Q: What does MACE-MPA-0 (machine-learned potential) give for tetragonal SnSe2 in I-42d (remark: doubtful: it relaxed to a cell whose proportions differ from the given one's by over 8%)?
A: The mean atomic volume is 32.3 Å^3/atom.
Experiment gives SnSe2 (P-3m1) a volume of 25.73 Å³/atom (diffraction).

Q: What does PBE give for trigonal ordered IrPtGe0.5Si0.5 in P3m1?
A: The electronic DOS in a window of about ±0.2 eV centered on the Fermi energy is 0.502 states/eV per atom.

Task: estimate the PBE result for In4Ga2P3As3 in Cm (remark: doubtful: it includes the strain energy of another functional's geometry).
Answer: E_f -0.26 eV/atom

Task: estimate the r2SCAN result for orthorhombic Hg2ZnTe3 in Imm2 (remark: doubtful: the gap is so narrow that the bands may be crossed or inverted).
Answer: theoretical smallest valence-to-conduction band gap at the same k-point 0.119 eV

Q: What does PBE give for trigonal HfSiC2 in P3m1 (+0.75% [1-100]/[0001] shear strain) (remark: doubtful)?
A: The static εr is 16.6.

Task: estimate the PBEsol result for trigonal Cu2ScGaO4 in P-3m1.
Answer: elastic stiffness constant C33 440.6 GPa and elastic stiffness constant C44 22.89 GPa

Q: What does PBEsol give for rhombohedral Rb2SBr3I3 in R3m?
A: The hole effective mass (harmonic mean over directions) is 0.812 m_e.

Task: estimate the PBEsol result for monoclinic In2Ge2O7 (uniaxially strained by -2% along [010]).
Answer: E_strain 1.570 meV/atom and uniaxial stress (tension positive) -1.739 GPa

Q: What does SevenNet-l3i5 (machine-learned potential) give for Ta3NbC4 in Pm-3m (+2.4% biaxial strain in the (001) plane, other dimensions held)?
A: The E_strain is 30.30 meV/atom and the average in-plane normal stress (+ tensile, − compressive) is 16.98 GPa.

Task: estimate the PBEsol result for trigonal AuBS2 in P3m1.
Answer: E_f 0.09 eV/atom

Q: What does PBEsol give for monoclinic CrMnB8 in C2/m ((001) biaxial strain, ε = +1.5%)?
A: The theoretical bandgap energy is 0.00 eV.

Q: What does PBEsol give for rhombohedral BiFeO3 (7.5 GPa)?
A: The mean atomic volume is 11.4 Å^3/atom.
Experimentally, BiFeO3 (R3c) at ambient pressure has a volume of 12.46 Å³/atom (298 K, diffraction).

Task: estimate the PBE result for a free-standing 2D crystal of LiBiCl4.
Answer: lattice parameter along the a axis 3.985 angstrom, lattice parameter b 6.842 angstrom, mean nearest-neighbor separation 2.689 angstrom, distance between the outermost atomic planes 3.122 angstrom, minimum first-shell distance around Cl 2.635 angstrom and d_max from Cl to its first coordination shell 2.776 angstrom

Task: estimate the r2SCAN result for T-La2CuO4 in I4/mmm (uniaxially strained by +1% along [001]).
Answer: mean atomic volume 13.5 Å^3/atom
When unstrained La2CuO4 (Cmce) is measured, the volume is 13.58 Å³/atom (diffraction).

Task: estimate the PBE+U result for rhombohedral ScBi2FeO6 in R3 ((0001) biaxial strain, ε = +1%) (remark: doubtful).
Answer: electron effective mass 4.28 m_e

Task: estimate the MS2 result for orthorhombic Fe2PtNi5 in Pmmm ((001) biaxial strain, ε = -3%).
Answer: electronic DOS in a window of about ±0.2 eV centered on the Fermi energy 0.648 states/eV per atom, spin polarisation in the vicinity of the Fermi level -51.08 % and highest spin moment of any atom 3.125 Bohr magnetons